Pb3SeTe2 [Pmmn, No. 59], (010) surface, 6.4 Å thick | DFT-r2SCAN | calculated band gap: 1.53 eV
Al4Sb3P [P-43m, No. 215] | evGW0@r2SCAN | calculated band gap: 1.68 eV
ZnCdO2 [Cm, No. 8] | B1WC | calculated band gap: 1.35 eV
PdAu4Ag4 [I4/mmm], (110) surface, 12.2 Å film | vdW-DF-cx | calculated band gap: 0.00 eV
VMoTaO6 [P-421m, No. 113], (001) surface, 17.1 Å thick | HSE12 (remark: doubtful) | calculated band gap: 0.71 eV
BaCrO4 [Cmcm], (001) surface, 7.9 Å film | optB88-vdW | calculated band gap: 2.93 eV [observed: bulk BaCrO4 (Pnma): band gap = 2.63 eV (powder, UV-visible diffuse reflectance)]
PbZnTe2 [P3m1] | GW (G0W0 from r2SCAN) | calculated band gap: 0.92 eV
BaAg2SiS2Te2 [C2, No. 5], (100) surface, 7.1 Å thick | HSE12s | calculated band gap: 2.75 eV